Simulation summary

Task: estimate the DFT (r2SCAN) result for CsTlSn (No. 215) (remark: the magnetic order is undecided).
Answer: maximum local magnetic moment 0.16 μB, saturation magnetization 0.04 T, Fermi-level spin polarization magnitude 100 % and magnetic energy difference ΔE = E_other − E_FM (lowest-energy other order) 3.9 meV per magnetic atom

Q: What does r2SCAN+rVV10 give for Gd2Fe2Br (P63/mmc) (remark: the magnetic order is undecided)?
A: The maximum local magnetic moment is 7.28 μB, the saturation magnetization is 1.32 T, the Fermi-level spin polarization magnitude is 28 % and the magnetic energy difference ΔE = E_other − E_FM (lowest-energy other order) is -132 meV per magnetic atom.

Task: estimate the DFT (r2SCAN) result for ThMn2H6 (No. 44).
Answer: maximum local magnetic moment 3.62 μB, saturation magnetization 0.00 T, Fermi-level spin polarization magnitude 0.0 % and magnetic energy difference ΔE = E_other − E_FM (lowest-energy other order) -29 meV per magnetic atom

Task: estimate the r2SCAN+D3 result for europium telluride (No. 216).
Answer: maximum local magnetic moment 6.92 μB, saturation magnetization 0.84 T and magnetic energy difference ΔE = E_other − E_FM (lowest-energy other order) 3 meV per magnetic atom
In experiments on EuTe (NaCl type, Fm-3m), the ordered moment is 6.94 μB (for Eu, extrapolated to 0 K).

Task: estimate the DFT (r2SCAN) result for TcCl2F2 (No. 121).
Answer: maximum local magnetic moment 1.63 μB, saturation magnetization 0.00 T and magnetic energy difference ΔE = E_other − E_FM (lowest-energy other order) -62.9 meV per magnetic atom

Q: What does r2SCAN+U give for Sr2CoO4 (No. 40)?
A: The maximum local magnetic moment is 2.98 μB, the saturation magnetization is 0.00 T and the magnetic energy difference ΔE = E_other − E_FM (lowest-energy other order) is -4 meV per magnetic atom.

Q: What does DFT (r2SCAN) give for MgCoN (P42/mmc)?
A: The maximum local magnetic moment is 1.37 μB, the saturation magnetization is 0.00 T, the Fermi-level spin polarization magnitude is 0.0 % and the magnetic energy difference ΔE = E_other − E_FM (lowest-energy other order) is -78 meV per magnetic atom.

Task: estimate the r2SCAN+rVV10 result for CrP2O7 (No. 5).
Answer: maximum local magnetic moment 1.76 μB, saturation magnetization 0.22 T, Fermi-level spin polarization magnitude 100 % and magnetic energy difference ΔE = E_other − E_FM (lowest-energy other order) 13 meV per magnetic atom

Q: What does DFT (r2SCAN) give for NbVS2 (No. 58)?
A: The maximum local magnetic moment is 1.85 μB, the saturation magnetization is 0.00 T and the Fermi-level spin polarization magnitude is 0.0 %.

Q: What does DFT (r2SCAN) give for Zr2AgIn (No. 139) (remark: the magnetic order is undecided)?
A: The maximum local magnetic moment is 0.47 μB, the saturation magnetization is 0.00 T, the Fermi-level spin polarization magnitude is 0.0 % and the magnetic energy difference ΔE = E_other − E_FM (lowest-energy other order) is -1 meV per magnetic atom.

Q: What does DFT (PBE) give for Gd3Zr2B10 (No. 191)?
A: The maximum local magnetic moment is 6.93 μB, the saturation magnetization is 0.00 T, the Fermi-level spin polarization magnitude is 0.0 % and the magnetic energy difference ΔE = E_other − E_FM (lowest-energy other order) is -9 meV per magnetic atom.

Q: What does r2SCAN+U give for AgVF7 (Imma)?
A: The maximum local magnetic moment is 0.46 μB, the saturation magnetization is 0.00 T and the magnetic energy difference ΔE = E_other − E_FM (lowest-energy other order) is -73 meV per magnetic atom.

Task: estimate the r2SCAN+U+rVV10 result for potassium tetrachloroferrate(III) (No. 1).
Answer: maximum local magnetic moment 3.90 μB

Task: estimate the DFT (r2SCAN) result for iron vanadate (No. 30).
Answer: maximum local magnetic moment 3.79 μB, saturation magnetization 0.00 T and magnetic energy difference ΔE = E_other − E_FM (lowest-energy other order) -105 meV per magnetic atom
Measurements on FeVO4 (P-1) find an ordered moment of 4.51 μB (for Fe, the largest of three sites, along the ellipse's major axis, at 2 K, by neutron diffraction).

Q: What does r2SCAN+U+rVV10 give for Tb2MnSbO7 (No. 74) (remark: 4f moments left out)?
A: The maximum local magnetic moment is 3.41 μB, the saturation magnetization is 0.00 T and the magnetic energy difference ΔE = E_other − E_FM (lowest-energy other order) is -1 meV per magnetic atom.

Task: estimate the DFT (r2SCAN) result for GdCo2Si2 (No. 139).
Answer: maximum local magnetic moment 7.11 μB, saturation magnetization 0.00 T, Fermi-level spin polarization magnitude 0.0 % and magnetic energy difference ΔE = E_other − E_FM (lowest-energy other order) -31 meV per magnetic atom